Computed values

Q: What does PBEsol give for C substituting for N ($\mathrm{C_{N}}$) (next to 3 V) in Al3 N8 V3 (space group P$\bar{6}$) (C doping level: 6.25%) (remark: doubtful)?
A: The DOS spin polarization near E$_{F}$ is -2.69 %, the net spin magnetic moment per cell is 0.364 μ_B and the maximum site-projected spin moment is 0.133 μ_B.

Q: What does WC give for Al2 Cu1 Ni1(110) (space group P4/mmm) (t$_{film}$ = 4.1 Å)?
A: The electron work function is 4.76 eV.

Q: What does r2SCAN+D3(BJ) give for Al3 As2 Ga3 P1 Sb3 (space group P31m)?
A: The calculated energy band gap is 0.61 eV.

Task: estimate the BLYP result for Nb substituting for Zr (next to 3 Ge and 4 Si) in Zr2SiGe (space group P21/m) (6.25% Nb).
Answer: average DOS within approximately ±0.4 eV of the Fermi level 0.341 states/eV per atom

Q: What does PBE give for Ca1 Sn1 Sr1 (space group Pnma) (remark: doubtful: it includes the strain energy of another functional's geometry)?
A: The E$_{f}$ is -0.67 eV/atom.

Q: What does PBEsol give for Al6 As5 In2 N3 (space group Pm)?
A: The E$_{f}$ is -0.43 eV/atom.

Task: estimate the vdW-DF-cx result for the (100) facet of BiAs (bismuth arsenide) (space group C2/m) (t$_{film}$ = 7.2 Å) (remark: doubtful: it includes the strain energy of another functional's geometry).
Answer: surface formation energy 0.34 J/m2

Q: What does PET-OMat-S (machine-learned potential) give for ordered Hf$_{0.5}$Zr$_{0.5}$Se$_{2}$ (space group I$\bar{4}$m2)?
A: The V/N is 27.1 Å³/atom.

In the lab, bulk SiO2 (P42/mnm) shows an optical gap of 8.75 eV (single crystal, 290 K, optical absorption threshold).
Task: estimate the LDA result for α-cristobalite silica(001) (space group P4$_{1}$2$_{1}$2) (t$_{film}$ = 7.1 Å).
Answer: calculated E$_{g}$^dir 3.440 eV

Q: What does LDA give for ordered TaAs$_{0.5}$P$_{0.5}$ (space group Imm2)?
A: The average DOS within approximately ±0.2 eV of the Fermi level is 0.138 states/eV per atom.

Task: estimate the PET-MAD-S 1.6 (machine-learned potential) result for Ir1 Si2 Ti1(010) (space group P2$_{1}$/m) (t$_{film}$ = 4.0 Å).
Answer: surface formation energy 1.63 J/m2

Q: What does vdW-DF-C09 give for a neutral S-site vacancy (VS) (site 2 of 2) in S1 Se1 W1 (space group P$\bar{6}$m2) (48-atom host supercell, chemical potentials taken from the elemental phases) (remark: doubtful: it includes the strain energy of another functional's geometry)?
A: The defect formation energy is 4.07 eV.